| formula | space group | system | theory | result | experiment |
|---|---|---|---|---|---|
| LaYAl2O6 | R32 | - | PBEsol | a 5.315 angstrom; lattice constant c 12.87 angstrom; theoretical density 5.980 g/cm3; mean nearest-neighbour distance 1.985 angstrom; shortest center-to-vertex distance in the Y coordination polyhedron 2.275 angstrom; largest Y–ligand distance in the first coordination shell 2.275 angstrom | - |
| Ge$_5$HfN$_8$ | I$\bar{4}$ | - | revTPSS | m$_e$* 0.19 m_e | - |
| Ba$_3$TaTi$_2$O$_9$ | P4/mmm | biaxial ε$_∥$ = -2%, (001) plane | r2SCAN | mean density of states in a window of roughly ±0.4 eV centred on E$_F$ 0.186 states/eV per atom; energy relative to the unstrained structure 13.35 meV per atom; direction-averaged in-plane stress σ$_{ip}$ (positive for tension) -8.155 GPa | - |
| Cd | Fm-3m | - | PBEsol | atomic volume 21.0 Å³/atom | Cd (P63/mmc): volume = 21.59 Å³/atom (diffraction) |
| ordered CdBiS$_2$I$_{0.5}$Br$_{0.5}$ | Cm | - | optB88-vdW | m$_h$* (harmonic average over directions) 1.472 m_e | - |
| MoSeTe | - | 2D form | HSE06 | calculated smallest valence-to-conduction band gap at the same k-point 1.852 eV | - |
| Ge3S2Se | P2/m | - | PET-OMat-S (machine-learned potential) | formation energy -0.20 eV per atom | - |
| ordered Sc$_{0.75}$In$_{0.25}$N | P4/mmm | [100] axis strained uniaxially by -2% | PBEsol | atomic volume 11.4 Å³/atom | - |
| ordered Sn$_{0.25}$Si$_{0.75}$O$_2$ | Immm | - | PBEsol | average high-frequency dielectric constant 3.771; long-wavelength refractive index n$_∞$ averaged over polarisation directions 1.942 | - |
| AuCu$_7$O$_4$ | P2/m | - | PBEsol | formation energy -0.35 eV per atom | - |
| ordered In$_{0.75}$Ga$_{0.25}$As$_{0.75}$Sb$_{0.25}$ | Pmm2 | - | SCAN | calculated E$_{gap}$ 0.00 eV | - |
| NbSiC2 | P63mc | - | r²SCAN+rVV10+SOC | atomic volume 12.3 Å³/atom | - |